orthorhombic HfVTi2O8 (space group No. 65), +1.6% uniaxial strain along [100] by GGA-PBEsol => max. atomic spin moment ms 0.861 μ_B, E(ε) − E(0) 3.090 meV per atom, axial stress under uniaxial loading (tensile positive) 6.049 GPa
orthorhombic GeHfO4 (space group No. 65) by SevenNet-l3i5+D3(BJ) (machine-learned potential) => volume per atom 11.1 A^3/atom; vs experiment: GeHfO4 (I41/a): volume = 10.34 Å³/atom (diffraction)
monoclinic lithium metatitanate (space group No. 15) by GGA-PBE => a-axis lattice constant 5.224 Å, lattice constant b 8.634 Å, unit cell dimension c 5.090 Å, density 3.435 g/cm^3, average nearest-neighbor distance 1.999 Å, conventional-cell β 112.4 deg; vs experiment: Li2TiO3 (β, C2/c): density = 3.412 g/cm³ (ceramic, biphasic sample, nominal 50 mol% Li2TiO3 in Li4SiO4, XRD Rietveld refinement)
TaCoCu (space group Imma) by r²SCAN (remark: doubtful: a missing or small moment may come from starting with too little spin, or none) => formation energy from the elements 0.06 eV atom⁻¹
SiGe (space group Pmma), at 3 GPa by GGA-PBEsol => wavenumber of the lowest-lying optical phonon at the Brillouin zone centre (negative if imaginary) 85.11 cm-1
monoclinic AuCu3Sn4 (space group No. 10), +3% uniaxial strain along [100] by vdW-DF-cx (remark: doubtful: the k-mesh, or the interpolation on it, may be too coarse) => average DOS within approximately ±0.2 eV of the Fermi level 0.339 states/eV per atom
rhombohedral ScBi2AlO6 (space group No. 146) by GGA-PBE => reciprocal of the direction-averaged inverse hole effective mass 2.739 m_e
trigonal ordered Ge0.8125Si0.1875 (space group No. 156) by GGA-PBEsol (remark: doubtful: the gap is so narrow that the bands may be crossed or inverted) => calculated direct gap Eg,dir 0.069 eV
tetragonal RuNi (space group No. 123), +4.5% shear strain between [001] and [100] by PET-OMAD-S (machine-learned potential) (remark: without LO-TO splitting) => highest-frequency Γ mode without LO–TO splitting 267 cm-1
Pb2TiSnO6 (space group Amm2), +2.25% shear strain between [001] and [010] by MS2 => CBM effective mass 0.39 m_e
cubic Ru2FeV (space group No. 225), on the lattice of Ru2FeSn by revPBE => total magnetic moment per atom 1.12 μB/atom
orthorhombic YSc3In2N6 (space group No. 25) by GGA-PBE => calculated energy band gap 1.12 eV